Task: estimate the HSE06 result for ordered Fe$_2$Si$_{1.5}$Ge$_{1.5}$ (C222, No. 21).
Answer: calculated smallest direct gap 0.793 eV

Task: estimate the r2SCAN result for HgMg$_2$SeTe$_2$ (C222, No. 21).
Answer: formation energy -0.77 eV/atom

Task: estimate the GAM result for ordered Mo$_{0.5}$W$_{0.5}$B$_2$ (R$\bar{3}$m, No. 166) (R$\bar{3}$m ordered phase, 0% dissimilar pairs).
Answer: density of states within about 0.4 eV of the Fermi level 0.271 states/eV per atom and energy relative to the R-3m order with 14% unlike pairs 1.354 meV/atom

Task: estimate the vdW-DF-C09 result for ordered In$_{0.5}$Ga$_{0.5}$Sb$_{0.75}$As$_{0.25}$ (R3m, No. 160).
Answer: density of states within about 0.2 eV of the Fermi level 0.075 states/eV per atom

Task: estimate the GLLB-SC result for hexagonal delafossite ScCuO$_2$ (+1.5% shear, axes [11$\bar{2}$0] and [1$\bar{1}$00]).
Answer: calculated smallest direct gap 4.705 eV
As measured, unstrained ScCuO2 (3-layer polytype, R-3m) has an optical gap of 3.88 eV (powder, UV-vis absorption spectra).

Q: What does HSE06+D3(BJ) give for C$_{18}$H$_4$Cl$_4$As$_4$S$_4$ (P$\bar{1}$, No. 2) (uniaxially strained by -3% along [001])?
A: The electron effective mass is 2.07 m_e.

Task: estimate the r2SCAN result for Fe$_5$Co$_2$Pt (R3m, No. 160).
Answer: magnetic moment 2.33 μB/atom

Task: estimate the PET-OMAD-S (machine-learned potential) result for alpha-magnesium pyrovanadate (uniaxially strained by -2% along [010]) (remark: without LO-TO splitting).
Answer: highest zone-center phonon 989 cm-1

Task: estimate the r2SCAN-L result for TiPt$_2$Se$_5$Te (P3m1, No. 156).
Answer: density of states within about 0.2 eV of the Fermi level 0.228 states/eV per atom

Task: estimate the r2SCAN result for HfRuSi (Pnma, No. 62).
Answer: calculated band gap 0.00 eV

Q: What does PBEsol+DMFT give for SrCoSn$_2$Ge (I4mm, No. 107)?
A: The largest lasting moment of a d shell in the paramagnet is 0.115 μB, the largest instantaneous moment of a d shell is 1.352 μB and the mass enhancement of the quasiparticles is 1.178.

Task: estimate the r2SCAN result for NaLiZnTe2 (P3m1) (-1.5% biaxial strain in the (0001) plane).
Answer: hole mass (harmonic mean over directions) 0.464 m_e, energy relative to the unstrained cell 2.686 meV/atom and mean in-plane stress, positive in tension -1.143 GPa

Q: What does EAM (force field) give for AgCu$_7$ (P$\bar{6}$m2, No. 187) (pressure: 9 GPa)?
A: The volume is 13.0 Å³/atom.

Task: estimate the HSE06 result for Ti$_2$Pt$_2$InSb (I$\bar{4}$2d, No. 122).
Answer: lattice constant a 6.159 Å, lattice constant c 12.37 Å, density 10.23 g/cm³, mean distance to the nearest neighbour 2.659 Å, shortest distance from Ti to its first shell of neighbours 2.663 Å and longest distance from Ti to its first shell of neighbours 3.155 Å

Task: estimate the MN15 result for chalcopyrite silver gallium telluride.
Answer: calculated band gap 2.22 eV
When it is measured, the band gap is 1.35 eV (chalcopyrite).

Q: What does LDA give for ordered ZnSn$_{0.5}$Si$_{0.5}$P$_2$ (I$\bar{4}$, No. 82)?
A: The hole mass (harmonic mean over directions) is 0.226 m_e, the shear modulus (Hill average) is 48.53 GPa, the Young's modulus (Hill average) is 123.1 GPa, the elastic constant C11 is 132.9 GPa and the elastic constant C12 is 65.60 GPa.